Computed values

compound, space group, system, method, remark, result, experiment
MoPO₄, "Cmcm, #63", "neutral Mo interstitial, calculated in a cell of 48 atoms", r2SCAN50, not the ground state; doubtful, computed maximum gap around the Fermi energy 2.670 eV; computed highest occupied to lowest unoccupied eigenvalue gap 2.670 eV; total magnetic moment per cell 18 Bohr magnetons; largest local spin magnetic moment μ_spin 2.946 Bohr magnetons, -
SnIn₂ZnP₄, "I4̄2m, #121", "substitutional Ti impurity at the In site, 1/8 substitution", r2SCAN meta-GGA, -, computed maximum gap around the Fermi energy 0.558 eV; computed highest occupied to lowest unoccupied eigenvalue gap 0.188 eV, -
Cd₆MgSe₆Te, "R3m, #160", "neutral Cd monovacancy (site 4 of 6), calculated in a cell of 42 atoms", r2SCAN meta-GGA, -, computed maximum gap around the Fermi energy 1.035 eV; computed highest occupied to lowest unoccupied eigenvalue gap 0.000 eV, -
Al₃GaPAs₃, "Pmm2, #25", "substitutional Zn impurity at the Ga site, 1/4 substitution", HSE06 hybrid DFT, -, computed maximum gap around the Fermi energy 1.869 eV; computed highest occupied to lowest unoccupied eigenvalue gap 0.000 eV, -
CuLaO₂, "P6₃/mmc, #194", -, r2SCANh, -, computed maximum gap around the Fermi energy 3.702 eV; computed highest occupied to lowest unoccupied eigenvalue gap 3.702 eV, -
FeAcNaH₆, "P3m1, #156", "neutral Na antisite on the Fe site, calculated in a cell of 54 atoms", HSE06 hybrid DFT, doubtful, computed maximum gap around the Fermi energy 2.045 eV; computed highest occupied to lowest unoccupied eigenvalue gap 2.045 eV, -
AlSr₃O₄F, "I4/mcm, #140", "substitutional Cd impurity at the Al site, 1/4 substitution", HSE06 hybrid DFT, -, computed maximum gap around the Fermi energy 4.027 eV; computed highest occupied to lowest unoccupied eigenvalue gap 1.049 eV; total magnetic moment per cell 1 Bohr magnetons; largest local spin magnetic moment μ_spin 0.236 Bohr magnetons, -
Al₄GaAs₂Sb₃, "R3m, #160", "substitutional P impurity at the Sb site (next to 3 Al and 1 Ga), 1/12 substitution", B1WC, -, computed maximum gap around the Fermi energy 1.151 eV; computed highest occupied to lowest unoccupied eigenvalue gap 1.151 eV, -
TaInMn₂O₆, "R3, #146", "substitutional N impurity at the O site (site 1 of 2), 1/24 substitution", HISS, -, computed maximum gap around the Fermi energy 3.288 eV; computed highest occupied to lowest unoccupied eigenvalue gap 3.288 eV; total magnetic moment per cell 1 Bohr magnetons; largest local spin magnetic moment μ_spin 4.404 Bohr magnetons, -
Ti₅Li₄O₁₂, "C2/c, #15", "substitutional Ga impurity at the Ti site (site 1 of 3), 1/10 substitution", DFT-LDA, -, computed maximum gap around the Fermi energy 2.328 eV; computed highest occupied to lowest unoccupied eigenvalue gap 0.135 eV, "Ti5Li4O12 (alloy, Fd-3m): band gap = 3.14 eV (film, 295 K, spectroscopic ellipsometry)"
Mo₃WSe₃Te₅, "P1, #1", -, optB86b-vdW, -, computed maximum gap around the Fermi energy 0.711 eV; computed highest occupied to lowest unoccupied eigenvalue gap 0.711 eV, -
ilmenite-type SnCaO₃, -, "substitutional Nb impurity at the Sn site, 1/8 substitution", HSE06 hybrid DFT, -, computed maximum gap around the Fermi energy 3.809 eV; computed highest occupied to lowest unoccupied eigenvalue gap 1.095 eV; total magnetic moment per cell 1 Bohr magnetons; largest local spin magnetic moment μ_spin 0.538 Bohr magnetons, "undoped SnCaO3 (R-3): band gap = 4.4 eV (powder, optical absorption)"
Al₈P₇As, "Amm2, #38", -, HSE06 hybrid DFT, -, computed maximum gap around the Fermi energy 2.132 eV; computed highest occupied to lowest unoccupied eigenvalue gap 2.132 eV, -
thortveitite-type In₂Si₂O₇, -, "substitutional Ta impurity at the In site, 1/6 substitution", evGW@r2SCAN, doubtful, computed maximum gap around the Fermi energy 3.359 eV, -
thortveitite-type Sc₂Ge₂O₇, "C2/m, #12", "substitutional Ag impurity at the Sc site, 12.5% Ag substitution", r2SCAN meta-GGA, -, computed maximum gap around the Fermi energy 3.579 eV; computed highest occupied to lowest unoccupied eigenvalue gap 0.779 eV, -
CdHg3Zn2S6, P3m1, "neutral S vacancy (site 1 of 6), 36-atom cell", HSE06 hybrid DFT, -, computed maximum gap around the Fermi energy 1.430 eV; computed highest occupied to lowest unoccupied eigenvalue gap 1.430 eV, -
Si₂CN₄, "Pc, #7", "substitutional Ni impurity at the Si site, 1/8 substitution", HSE06 hybrid DFT, doubtful: the cell isn't fully relaxed, computed maximum gap around the Fermi energy 2.683 eV; computed highest occupied to lowest unoccupied eigenvalue gap 0.809 eV; total magnetic moment per cell 4 Bohr magnetons; largest local spin magnetic moment μ_spin 1.943 Bohr magnetons, -
Zn₂Cd₃SeTe₄, "R3m, #160", "neutral Te monovacancy (site 3 of 4), calculated in a cell of 40 atoms", HSEsol, -, computed maximum gap around the Fermi energy 1.442 eV; computed highest occupied to lowest unoccupied eigenvalue gap 1.442 eV, -
Pb₂InI₅, "Fmmm, #69", -, HSE06 hybrid DFT, -, computed maximum gap around the Fermi energy 2.484 eV; computed highest occupied to lowest unoccupied eigenvalue gap 2.484 eV, -
SnCdPb₆S₈, "P2/m, #10", "neutral S monovacancy (next to 1 Cd and 5 Pb), calculated in a cell of 32 atoms", HISS, -, computed maximum gap around the Fermi energy 0.476 eV; computed highest occupied to lowest unoccupied eigenvalue gap 0.476 eV, -
IrNiKCl₆, "P312, #149", "neutral H interstitial, calculated in a cell of 27 atoms", HSE06 hybrid DFT, -, computed maximum gap around the Fermi energy 3.418 eV; computed highest occupied to lowest unoccupied eigenvalue gap 3.418 eV; total magnetic moment per cell 5 Bohr magnetons; largest local spin magnetic moment μ_spin 1.661 Bohr magnetons, -
HfTiPt2Se8, -, "Ga substituting for Pt (site 1 of 2) in a sheet, 1 in 4", AM05, -, computed maximum gap around the Fermi energy 0.570 eV; computed highest occupied to lowest unoccupied eigenvalue gap 0.000 eV, -
Cu₂BaO₂, "I4₁/amd, #141", -, optB88-vdW, -, computed maximum gap around the Fermi energy 1.456 eV; computed highest occupied to lowest unoccupied eigenvalue gap 1.456 eV, -
Al7P3As4, R3m, "Si substituting for Al (site 2 of 7), 1 in 21", HSE06 hybrid DFT, -, computed maximum gap around the Fermi energy 1.740 eV; computed highest occupied to lowest unoccupied eigenvalue gap 0.000 eV, -